Calculated properties

Ta4AlSi [I422, No. 97] / r2SCAN-L / density of states within about 0.4 eV of the Fermi energy 0.600 states/eV per atom
Sr9Te2Se [C2/m, No. 12] / PBEsol / volume 45.2 Å³/atom
TaZrSi4 [Cm, No. 8] / r2SCAN / volume 17.3 Å³/atom
Mg2CdHgTe4 [I-4, No. 82] / PBEsol (remark: doubtful) / static relative permittivity 11.4
La2Ga2Te3Se [Pm, No. 6] / PBEsol (remark: doubtful) / static relative permittivity 28.7
HfTiSi2O8 [C222], -0.75% uniaxial strain along [010] / r2SCAN / volume 10.6 Å³/atom
BaCuAs [P-6m2, No. 187] / PBEsol / C13 28.20 GPa / C33 100.1 GPa / C44 31.58 GPa / Hill-averaged Poisson ratio 0.240 / polycrystalline longitudinal elastic wave velocity vl 4.149 km/s / transverse acoustic velocity vT in polycrystalline form 2.426 km/s
GaIn4N5 [I4/m] / r2SCAN / volume 12.1 Å³/atom
zinc blende SrO [F-43m, No. 216] / rigid-ion Morse (force field) / volume 23.2 Å³/atom; vs experiment: SrO (Fm-3m): volume 17.19 Å³/atom (298 K, diffraction)
CsY2TlSe4 [P-6m2, No. 187] / optB88-vdW / volume 30.6 Å³/atom
CsKLi2ZrSe4 [P2, No. 3], -3% axial strain in the [100] direction / r2SCAN / strain-induced change in total energy 2.729 meV per atom / uniaxial stress (tension positive) -0.951 GPa
YScGe2O7 [C2, No. 5], -2.4% equibiaxial strain in (001) / DD-RSH-CAM / theoretical minimum direct band gap 8.011 eV